crystal & symmetry & system & functional & calculated electronic band gap [eV] & expt. \\
\hline
C2H12Ga2N2 & P21/c & under 2 GPa & r2SCAN+D4 & 5.08 & - \\
beta-elemental tin & - & uniaxial strain ∥ [001]: +2.4% & HSE06 hybrid DFT & 0.00 & unstrained Sn (I41/amd): band gap = 0 eV (a metal, no gap) \\
Pt5Ni & P4/mmm & ferromagnetic (110) planes stacked antiferromagnetically & HISS & 0.00 & - \\
ilmenite-type lithium metaniobate & R-3 & strained +5.4% in shear between [1-100] and [0001] & PBE0 & 6.34 & unstrained LiNbO3 (R3c): optical gap = 3.68 eV (direct, stoichiometric composition) \\
La2BiTe & Cmme & - & r2SCAN meta-GGA & 0.00 & - \\
Rh3Co4Ni & Pmm2 & - & DFT (PBEsol) & 0.00 & - \\
Sb2Al3PAs4 & Imm2 & - & HSE03 & 0.00 & - \\
HfPdAu & I4mm & - & HSE06 hybrid DFT & 0.00 & - \\